Computed values

Calculations on LiVF5·H2O [C2, #5] with r2SCAN+U yield an average volume per atom of 11.4 Å³ per atom. Calculations on RbSi2O4(OH) [C2/m, #12] with r2SCAN yield an average volume per atom of 14.7 Å³ per atom. With r2SCAN+U, we obtain for CaLaCrTiO6 [Pc, #7] an average volume per atom of 11.5 Å³ per atom. Calculations on Ba5Bi2Te2S6 [P-3m1, #164] with r2SCAN+rVV10 yield an average volume per atom of 32.4 Å³ per atom. Calculations on MnOs [P-6m2, #187] with r2SCAN yield an average volume per atom of 13.7 Å³ per atom. With r2SCAN, we obtain for CuMgInTe3 [Cm, #8] an average volume per atom of 31.5 Å³ per atom. Calculations on BiSc4Te3 [I4/mmm] with r2SCAN+rVV10 yield an average volume per atom of 25.6 Å³ per atom. With r2SCAN, we obtain for ZnAl2Se2S2 [Imma] an average volume per atom of 19.5 Å³ per atom. Experiment gives La2Zr2O7 (Fd-3m) a volume of 14.26 Å³/atom (diffraction). Calculations on La2Zr2O7 pyrochlore with r2SCANh yield an average volume per atom of 14.3 Å³ per atom. Calculations on Ta3Mo2Os [P-3m1, #164] with r2SCAN yield an average volume per atom of 16.4 Å³ per atom. Calculations on Li3SbSe4 [I-42m] with r2SCAN yield an average volume per atom of 25.3 Å³ per atom. Calculations on YRhGe2 [Immm, #71] with r2SCAN yield an average volume per atom of 18.8 Å³ per atom. Calculations on AlSiTe [R-3m, #166] with r2SCAN yield an average volume per atom of 28.0 Å³ per atom. Calculations on SrCaYRuO6 [Pc, #7] with r2SCAN yield an average volume per atom of 13.2 Å³ per atom. Calculations on YAgBi2S5 [C2/m] with HSE06 yield an average volume per atom of 24.2 Å³ per atom. As measured, Cs3NaPb4 (Cmcm) has a volume of 43.46 Å³/atom (diffraction). Calculations on Cs3NaPb4 [Cmcm] with r2SCAN yield an average volume per atom of 45.2 Å³ per atom. As measured, KNbS2 (P63/mmc) has a volume of 19.65 Å³/atom (diffraction). Calculations on KNbS2 [P63/mmc, #194] with r2SCAN yield an average volume per atom of 20.2 Å³ per atom. Calculations on GaAl2N3 [Cmc21, #36] with r2SCAN yield an average volume per atom of 10.7 Å³ per atom. Experiment gives UCo5 (R-3m) a volume of 13.32 Å³/atom (diffraction). With r2SCAN, we obtain for UCo5 [R-3m, #166] (no spin) an average volume per atom of 12.2 Å³ per atom. Measurements on HgGa2S4 (I-4) find a volume of 22.21 Å³/atom (diffraction). With r2SCAN+rVV10, we obtain for defect chalcopyrite HgGa2S4 [I-4, #82] an average volume per atom of 22.4 Å³ per atom. With HSE06, we obtain for Ca3LaCr2Ti2O12 [P1, #1] an average volume per atom of 11.1 Å³ per atom. With optB86b-vdW, we obtain for AsTeSe2 [P1, #1] an average volume per atom of 29.6 Å³ per atom. With r2SCAN, we obtain for Pt2SnSb3 [P21, #4] an average volume per atom of 23.1 Å³ per atom. Calculations on CaPt3Al2 [P6/mmm, #191] with r2SCAN yield an average volume per atom of 17.6 Å³ per atom. With r2SCAN, we obtain for MgCdZn2Te4 [I-4] an average volume per atom of 31.4 Å³ per atom. With r2SCAN, we obtain for Cr3RhN [Pm-3m, #221] an average volume per atom of 12.1 Å³ per atom. With r2SCAN, we obtain for Ti6Ga2C [Fm-3m, #225] an average volume per atom of 15.2 Å³ per atom. With r2SCAN, we obtain for YMnSi [Pnma, #62] an average volume per atom of 19.2 Å³ per atom. With r2SCAN, we obtain for ScCo4Ge6 [I-42m, #121] an average volume per atom of 14.6 Å³ per atom. Calculations on CuAu-type InGaAs2 with r2SCAN+rVV10 yield an average volume per atom of 25.2 Å³ per atom. With r2SCAN, we obtain for γ-TiAl [P4/mmm] an average volume per atom of 16.1 Å³ per atom. Calculations on Sr2Cu3O5 [Cmmm, #65] with r2SCAN yield an average volume per atom of 13.2 Å³ per atom.